{"compound": "CuPtF6", "space_group": "Cc, monoclinic", "method": "r2SCAN+U", "atomic volume [Å3/atom]": 12, "observed": "CuPtF6 (P-1): volume 12.28 Å³/atom (diffraction)"}
{"compound": "BaLaGa", "space_group": "P4/nmm, tetragonal", "method": "r2SCAN", "atomic volume [Å3/atom]": 37}
{"compound": "RbSc(SeO4)2", "space_group": "P-3", "method": "r2SCAN", "atomic volume [Å3/atom]": 16}
{"compound": "C14H12N2O", "space_group": "P-1", "method": "r2SCAN+rVV10", "atomic volume [Å3/atom]": 10}
{"compound": "MnCu3Al4", "space_group": "P4/mmm, tetragonal", "method": "r2SCAN", "atomic volume [Å3/atom]": 13}
{"compound": "La2Pd3Al2", "space_group": "Cmcm, orthorhombic", "method": "r2SCAN", "atomic volume [Å3/atom]": 21}
{"compound": "CeAm2O6", "space_group": "P-3m1, trigonal", "method": "r2SCAN", "atomic volume [Å3/atom]": 13}
{"compound": "MgCrO3", "space_group": "P-1, triclinic", "method": "r2SCAN+U", "atomic volume [Å3/atom]": 10}